DFT results

WV2O6 (C2), spins ferromagnetic by DFT-PBEsol -> DOS within ~0.2 eV of E_F 0.411 states/eV per atom, spin polarisation near the Fermi level 56.97 %, highest spin moment of any atom 1.278 μ_B [expt.: WV2O6 (P42/mnm): ordered moment = 0.9 μB (for V, neutron powder diffraction)]
Ba₄Co₂AuZn (P-6m2), at the lattice parameters of Ba₄Rh₂AuZn by DFT-HSE06 -> DOS within ~0.2 eV of E_F 0.786 states/eV per atom, spin polarisation near the Fermi level -24.90 %, highest spin moment of any atom 2.297 μ_B
Cu₅S₄Te (I-4) by DFT (LDA) -> DOS within ~0.2 eV of E_F 0.733 states/eV per atom
LaFeIrSi₂ (I-4m2) by DFT (LDA) -> DOS within ~0.2 eV of E_F 0.543 states/eV per atom
Nb2TaSiGe5 (C2), +1.2% biaxial strain in the (001) plane by DFT (LDA) -> DOS within ~0.2 eV of E_F 0.385 states/eV per atom
TiNb₂Si₂ (P4/mbm), under biaxial strain of -2.25% in the (001) plane by DFT-r2SCAN -> DOS within ~0.2 eV of E_F 0.250 states/eV per atom, ΔE vs. the undeformed cell 20.63 meV/atom, mean biaxial stress (tension positive) -9.502 GPa
CaCu4In (F-43m) by r2SCAN+rVV10 -> DOS within ~0.2 eV of E_F 0.435 states/eV per atom
Ni4Co2AuIn3 (Pm) by DFT-HSE06 -> DOS within ~0.2 eV of E_F 0.335 states/eV per atom, spin polarisation near the Fermi level -13.62 %, highest spin moment of any atom 2.237 μ_B
TmZnIn (P63/mmc) by DFT-HSE06 -> DOS within ~0.2 eV of E_F 0.567 states/eV per atom, spin polarisation near the Fermi level -31.27 %, highest spin moment of any atom 1.138 μ_B
dizirconium silicide (I4/mcm), uniaxial [110] strain of +2.4% by v2-sregTM -> DOS within ~0.2 eV of E_F 0.492 states/eV per atom
BaMn₂Ge₂ (I4/mmm), under biaxial strain of +2% in the (001) plane by MVS -> DOS within ~0.2 eV of E_F 0.524 states/eV per atom, spin polarisation near the Fermi level -9.17 %, highest spin moment of any atom 3.630 μ_B [expt.: unstrained BaMn2Ge2 (I4/mmm): ordered moment = 3.6 μB (for Mn, 2 K, neutron diffraction)]
Y₃Au₂Pd₃ (P-62m) by DFT-PBEsol -> DOS within ~0.2 eV of E_F 0.425 states/eV per atom
scandium phosphide (P6₃/mmc) by OFR2 -> DOS within ~0.2 eV of E_F 0.142 states/eV per atom
vanadium dioxide(R) by revTPSS -> DOS within ~0.2 eV of E_F 0.471 states/eV per atom, spin polarisation near the Fermi level 99.75 %, highest spin moment of any atom 1.043 μ_B
Cu3Bi (Pmmn) by MS-PBEl -> DOS within ~0.2 eV of E_F 0.370 states/eV per atom
C15 ScNi₂, uniaxial [001] strain of -2% by DFT-r2SCAN -> DOS within ~0.2 eV of E_F 0.675 states/eV per atom, ΔE vs. the undeformed cell 2.240 meV/atom, σ (uniaxial, tension positive) -2.667 GPa
B2 rhodium aluminide (Pm-3m), under biaxial strain of +2% in the (110) plane, other dimensions fixed by DFT (LDA) -> DOS within ~0.2 eV of E_F 0.354 states/eV per atom, average v_F 4.858 10⁵ m/s
ZnNi₅ (Cmmm) by DFT-r2SCAN -> DOS within ~0.2 eV of E_F 0.951 states/eV per atom, spin polarisation near the Fermi level -61.30 %, highest spin moment of any atom 0.621 μ_B
MgScIr4 (F-43m), -0.5% uniaxial strain along [111] by HSE12s+SOC -> DOS within ~0.2 eV of E_F 0.704 states/eV per atom
HfZr2NiSi4 (Pm), -2.25% biaxial strain in the (010) plane by DFT-PBEsol -> DOS within ~0.2 eV of E_F 0.490 states/eV per atom, ΔE vs. the undeformed cell 10.53 meV/atom, mean biaxial stress (tension positive) -4.745 GPa
NbRh8 (I4/mmm) by DFT-r2SCAN -> DOS within ~0.2 eV of E_F 1.056 states/eV per atom
Mn₄Cu₃Al (Immm), 6 GPa by DFT-r2SCAN -> DOS within ~0.2 eV of E_F 0.703 states/eV per atom
MnPd₃Ni₄ (I4/mmm) by DFT-HSE06 -> DOS within ~0.2 eV of E_F 0.319 states/eV per atom, spin polarisation near the Fermi level -18.34 %, highest spin moment of any atom 4.314 μ_B
NbAg₅ (P4/mmm), at the lattice parameters of ZrAg₅ by TM -> DOS within ~0.2 eV of E_F 0.554 states/eV per atom